First-principles data

Ti₂PdNiSi₂ [P2₁/m] | PET-OMat-S (machine-learned potential) | softest optical mode frequency at q = 0 (negative if unstable): 126.0 cm^-1
SrCa2F6 [I4/mmm], +2% biaxial strain in the (001) plane, other dimensions held | r2SCAN+D3(BJ) | softest optical mode frequency at q = 0 (negative if unstable): 97.54 cm^-1 | ⟨ε∞⟩: 2.164 | n∞ (orientational average): 1.471 | birefringence (ne − no): -0.005
Hg2SSe [P3m1], -1% uniaxial strain along [0001] | Stillinger-Weber (force field) | softest optical mode frequency at q = 0 (negative if unstable): 49.90 cm^-1
Sc₂PtLi [Fm-3m], on the lattice of Sc2PtGa | PBE | softest optical mode frequency at q = 0 (negative if unstable): 122.0 cm^-1
WSSe, two-dimensional structure, +2.4% biaxial strain in its plane | PBE | softest optical mode frequency at q = 0 (negative if unstable): 193.6 cm^-1
Zr₂HfSiO₈ [Cmm2] | MACE-MPA-0 (machine-learned potential) | softest optical mode frequency at q = 0 (negative if unstable): 44.39 cm^-1
ordered AlSe₀.₇₅S₀.₂₅ [P3m1] | SevenNet-0+D3(BJ) (machine-learned potential) | softest optical mode frequency at q = 0 (negative if unstable): 18.45 cm^-1
InScO₃ [R-3], on the lattice of InGaO3 | PBEsol | softest optical mode frequency at q = 0 (negative if unstable): 146.0 cm^-1 | ⟨ε∞⟩: 4.598 | n∞ (orientational average): 2.144 | birefringence (ne − no): -0.060
hexagonal-diamond Ge [P6₃/mmc] | SCAN (remark: doubtful: the k-mesh, or the interpolation on it, may be too coarse) | softest optical mode frequency at q = 0 (negative if unstable): 56.62 cm^-1
RuRhNiAl [F-43m] | PBEsol | softest optical mode frequency at q = 0 (negative if unstable): 166.4 cm^-1
Ba₂VNbO₆ [P4/mmm] | MACE-MPA-0 (machine-learned potential) | softest optical mode frequency at q = 0 (negative if unstable): -29.55 cm^-1
corundum-type Ga₂O₃, -2.4% biaxial strain in the (0001) plane | r²SCAN | softest optical mode frequency at q = 0 (negative if unstable): 164.3 cm^-1 | ⟨ε∞⟩: 3.910 | n∞ (orientational average): 1.977 | birefringence (ne − no): 0.004; vs experimental value: Ga2O3 (R-3c): refractive index 2.01 (film, 269 nm, at 633 nm, spectroscopic ellipsometry); unstrained Ga2O3 (α, corundum, R-3c): electronic permittivity 3.69
2H-SiC, started as wurtzite | PBEsol | softest optical mode frequency at q = 0 (negative if unstable): 253.2 cm^-1 | ⟨ε∞⟩: 7.144 | n∞ (orientational average): 2.673 | birefringence (ne − no): 0.071; vs experimental value: electronic permittivity 6.84 (2H, along c), refractive index 2.6686 (2H, at 500 nm); SiC (phase not stated): size of the birefringence 0.043 (single crystal, at 589 nm)
Rb₂Cu₃S₄ [Fmmm] | SevenNet-0 (machine-learned potential) | softest optical mode frequency at q = 0 (negative if unstable): 51.20 cm^-1
ordered Ga₀.₅Al₀.₅As₀.₅Sb₀.₅ [P3m1], -0.8% uniaxial strain along [0001] | PET-OMAD-S (machine-learned potential) | softest optical mode frequency at q = 0 (negative if unstable): 51.91 cm^-1
antiperovskite ZnCNi₃ | LDA | softest optical mode frequency at q = 0 (negative if unstable): 147.8 cm^-1